Simulation summary

SiGe [Pmma, No. 51], +5.4% shear deformation between [010] and [100]; B3PW91; calculated E<sub>g</sub>: 1.11 eV [expt.: Si0.5Ge0.5 (alloy, amorphous): optical gap = 1.43 eV (film, hydrogenated a-Si,Ge:H, about 50 at.% Ge, magnetron sputtered, Tauc plot)]
β-tin Si, under uniaxial strain of +3% in the [110] direction; DFT (PBEsol) (remark: doubtful); E<sub>strained</sub> − E<sub>unstrained</sub>: 6.705 meV per atom
AlCu<sub>2</sub>Ag<sub>2</sub> [R3m, No. 160]; DFT (PBEsol); volume per atom: 14.4 Å³ per atom
NbSrPS<sub>6</sub> [P312, No. 149]; DFT-LDA; ρ<sub>calc</sub>: 3.373 g/cm3; average nearest-neighbor distance ⟨d<sub>NN</sub>⟩: 2.331 Å; lattice parameter a: 6.136 Å; lattice parameter c: 6.098 Å; average nearest-neighbor distance at the 6-coordinate P site: 2.234 Å
W3Co2Ni [P-3m1]; EAM (force field); stiffness matrix element C44: 26.09 GPa
GaIn<sub>3</sub>Te<sub>4</sub> [I422, No. 97], (001) plane strained biaxially by +0.75%; DFT-LDA; lattice parameter a: 8.148 Å; lattice parameter c: 6.907 Å; ρ<sub>calc</sub>: 6.696 g/cm3; average nearest-neighbor distance ⟨d<sub>NN</sub>⟩: 2.961 Å; min. Te–1NN distance: 2.807 Å; longest Te–neighbour distance in the first coordination sphere: 2.807 Å
ZnTe [F-43m]; CHGNet 0.3.0 (machine-learned potential); compression modulus: 62 GPa [expt.: bulk modulus = 51 GPa]
FeGe<sub>2</sub> [Fmmm, No. 69], (110) plane strained biaxially by +2%; DFT (PBE) (remark: doubtful: the run may have ended in a false, metastable or unconverged electronic or spin state); DOS near E<sub>F</sub> (about ±0.4 eV): 0.491 states/eV per atom; max. atomic spin moment m<sub>s</sub>: 1.358 μ_B [expt.: unstrained FeGe2 (I4/mcm): ordered moment = 1.2 μB (for Fe)]
SnWSe<sub>4</sub> [P-6m2, No. 187]; vdW-DF-cx; formation energy per atom: -0.23 eV per atom
HfSnO4 [P21/m]; DFT (PBEsol); electron effective mass m*: 0.42 m_0
B<sub>2</sub>NSb [P-6m2, No. 187]; rev-vdW-DF2; volume per atom: 15.4 Å³ per atom
AlY<sub>2</sub>LaO<sub>6</sub> [P3m1, No. 156]; MACE-MPA-0 (machine-learned potential); volume per atom: 13.3 Å³ per atom